DFT results

| Crystal | Space group | System | Functional | Remark | Result | experiment |
|---|---|---|---|---|---|---|
| cubic TeTi7 | Fm-3m | - | r²SCAN | - | density 5.51 g/cm³; energy above competing phases 95 meV/atom; cohesive energy 4.51 eV/atom; states at Fermi level 1.19 per eV per atom | - |
| rhombohedral ordered Hg0.2Cd0.8S | R3m | start: r²SCAN | GW (G0W0@r²SCAN) | - | computed band gap 1.72 eV | - |
| rhombohedral F6Se | R-3 | - | HSE | - | computed band gap 6.48 eV | - |
| rhombohedral CN3Zr4 | R-3m | - | GGA-PBEsol | - | volume 12.0 Å³/atom | - |
| (101) tetragonal AgCd2GaO4 surface | I-42m | - | r²SCAN | - | surface energy 0.76 J/m2 | - |
| (01-11) trigonal Mg3Nb6O11 surface | P-3m1 | - | r²SCAN+rVV10 | may be polar | surface energy 1.89 J/m2 | - |
| LaPb2Bi2 | Cmcm | - | r²SCAN+rVV10 | - | magnetic moment 0.00 μB/atom | - |
| tetragonal InSe3Y | I4_1/amd | - | HSE | - | volume 29.6 Å³/atom | - |
| rhombohedral BiSb3Te3 | R-3m | - | r²SCAN+rVV10 | - | magnetic moment 0.00 μB/atom | - |
| GaAl31Ge16Te16 | P2 | - | HSEsol | - | computed band gap with spin-orbit coupling 1.38 eV; density 4.07 g/cm³; energy above competing phases 1 meV/atom | - |
| hexagonal Br2HLa | P6_3/mmc | - | HSE | - | computed least direct gap 4.89 eV; computed band gap with spin-orbit coupling 4.87 eV | - |
| Cd2Te3O9 | P21/c | - | r²SCAN+rVV10 | - | volume 13.5 Å³/atom | volume = 13.52 Å³/atom (diffraction) |
| YCr2Al20 | Fd-3m | double counting: fixed, kelvin: 600, wavelength: 633 | r²SCAN+DMFT at 600 K with a fixed double counting | - | paramagnet's gap in DMFT's optics 0.0 eV; reflectance at 633 nm by DMFT 68 %; absorption coefficient at 633 nm by DMFT 95.9 per μm; weight of the conductivity under 0.5 eV by DMFT, as a share of the bands' 99 %; solar absorptance of a metal's flat surface by DMFT 29 %; daylight transmittance of a metal's 10 nm film by DMFT 12 % | - |
| monoclinic B3O6Sc | C2 | - | HSE | - | computed band gap 6.23 eV | - |
| Ag7CuMg16Ga8Te32 | I-42m | - | HSEsol | - | volume 31.2 Å³/atom | - |
| triclinic Bi17O36TiY6 | P1 | - | HSE | - | computed band gap 1.32 eV | - |